Computed values

ReMoS₄ (space group Pm, monoclinic), 2D slab, N = 3 layers
functional: r2SCAN+SOC
theoretical band gap Eg: 0.00 eV

SnO₂ (space group P3₂21, trigonal)
functional: PBE
cell parameter a: 5.466 angstrom
lattice constant c: 6.368 angstrom
calculated density: 4.556 g/cm^3
mean NN distance: 1.963 angstrom
minimum interatomic distance: 1.963 angstrom
measured: SnO2 (tetragonal, P42/mnm): density = 6950 kg/m³ (293 K)

Ru₄GeSi₃ (space group R3, rhombohedral), neutral germanium vacancy, 32-atom supercell, elemental reference states
functional: r2SCAN
defect formation enthalpy ΔHf: 2.30 eV

cinnabar-type HgSe (space group P3121), (10-10) surface, 9.8 Å film
functional: r2SCAN
ionisation energy: 6.07 eV
measured: HgSe (F-43m): ionisation energy = 5.8 eV (photoelectric threshold)

Al₅Sb₃As₂ (space group Imm2, orthorhombic)
functional: PBEsol
volume per atom: 26.6 Å³ per atom

GeSi₂N₄ (space group P2₁/m, monoclinic), neutral silicon vacancy (site 2 of 2), supercell of 28 atoms
functional: PBE+D3(BJ)
highest spin moment of any atom: 0.841 μB

GeSi₃ (space group R-3m, rhombohedral), antimony dopant on a germanium site, 1-in-8 replacement
functional: PBE
substitution energy E_sub: 1.03 eV

PbSe, sheet
functional: r2SCAN
electron affinity: 3.06 eV

CaLi₂SiO₄ (space group I-42m, tetragonal), (100) slab, 12.6 Å thick
functional: PBEsol
electron affinity: 2.96 eV

Ni (space group I4/mmm), under +1.5% of biaxial strain in the (001) plane
functional: LDA
average DOS within approximately ±0.4 eV of the Fermi level: 1.648 states/eV per atom
spin polarization ratio near the Fermi energy: -63.27 %
highest spin moment of any atom: 0.652 μB
measured: unstrained Ni (fcc, Fm-3m): ordered moment = 0.6 μB (for Ni, 0 K, neutron diffraction)

ZrHfSe₂Te₂ (space group P2/m, monoclinic), 2D slab, 1 ML
functional: r2SCAN+D3(BJ)
cleavage energy Ecl: 0.34 J m⁻²

o-HfO₂ (space group Pca2₁, orthorhombic), (100) slab, 5.3 Å thick
functional: LDA
remark: doubtful: it includes the strain energy of another functional's geometry
specific surface energy: 1.69 J m⁻²

Si₂CGe (space group R3m, rhombohedral)
functional: MACE-MPA-0 (machine-learned potential)
highest zone-center phonon frequency of the computed cell: 662.2 cm^-1

HfZr2TiN4 (space group P2/m), Pb substituting for Zr (site 2 of 2), 1 in 8
functional: r2SCAN
cell parameter a: 5.526 angstrom
lattice parameter b: 3.225 angstrom
lattice constant c: 5.568 angstrom
average of the 6 shortest interatomic distances from the doping site: 2.441 angstrom
ΔV/V (per-atom volumes): 3.070 %

Cd2Zn4S5Se (space group P3m1)
functional: PBEsol
cell parameter a: 3.899 angstrom
lattice constant c: 19.48 angstrom

WZrHf₂O₈ (space group P-4m2, tetragonal)
functional: PET-OMat-S (machine-learned potential)
volume per atom: 11.1 Å³ per atom

NbInO₄ (space group P2/c, monoclinic)
functional: SevenNet-l3i5+D3(BJ) (machine-learned potential)
enthalpy of formation: -2.21 eV/atom

IrNiGaBi (space group Pmn21), (100) surface, 5.9 Å film
functional: PET-OMat-S (machine-learned potential)
specific surface energy: 0.94 J m⁻²

InAl6 (space group C2/m), (100) surface, 14.2 Å film
functional: PET-OMAD-S (machine-learned potential)
specific surface energy: 0.87 J m⁻²

Ba2FeNiF8 (space group Cm)
functional: PBE
highest spin moment of any atom: 3.789 μB

AlAg (space group P-3m1, trigonal), (10-10) slab, 10.3 Å thick
functional: PET-OMat-S (machine-learned potential)
specific surface energy: 0.78 J m⁻²

MoNb₃S₄Se₄ (space group Pm, monoclinic), neutral selenium vacancy (site 1 of 4), supercell of 24 atoms
functional: PBE+D3(BJ)
mean outward displacement of first-shell atoms from the defect site: 0.058 angstrom
largest displacement of a host atom: 0.278 angstrom

rhombohedral Bi₂Se₃, 2D slab, N = 2 layers
functional: r2SCAN+D3(BJ)
reciprocal of the direction-averaged inverse hole effective mass: 9.135 m0

MnTi₃O₈ (space group P6₃mc, hexagonal), vanadium dopant on a titanium site, 1-in-6 replacement
functional: PBE
cell parameter a: 5.895 angstrom
lattice constant c: 8.866 angstrom
average of the 6 shortest interatomic distances from the doping site: 1.948 angstrom
ΔV/V (per-atom volumes): -0.625 %

Al4PAs3 (space group Cm)
functional: LDA
reciprocal of the direction-averaged inverse hole effective mass: 0.244 m0

LiH (space group Fm-3m, cubic), (001) slab, 16.1 Å thick
functional: r2SCAN
separation of the film's two opposite outermost atomic planes: 13.99 angstrom
minimum interatomic distance: 1.951 angstrom

Re₃VZrHf (space group P6₃mc, hexagonal)
functional: LDA
remark: doubtful: it includes the strain energy of another functional's geometry
enthalpy of formation: -0.34 eV/atom

MgSb2O6 (space group P42/mnm)
functional: r2SCAN
cell parameter a: 4.667 angstrom
lattice constant c: 9.264 angstrom
measured: a = 4.653, c = 9.238 Å (bystromite (tetragonal), 300 K, powder XRD full-profile refinement)

SnGeBi₂Sb₂Te₈ (space group P2, monoclinic)
functional: r2SCAN
enthalpy of formation: -0.09 eV/atom

MgGeAs2 (space group Pna21), (010) surface, 8.4 Å film
functional: PBE+D3(BJ)
ionisation energy: 5.21 eV

ZrHfS₂Te₂ (space group Pm, monoclinic), 2D slab, 1 ML
functional: LDA
remark: doubtful: it includes the strain energy of another functional's geometry
enthalpy of formation: -1.25 eV/atom

Tl₃AsSe₃ (space group R3m, rhombohedral), (11-20) slab, 14.6 Å thick
functional: revPBE
ionisation energy: 4.38 eV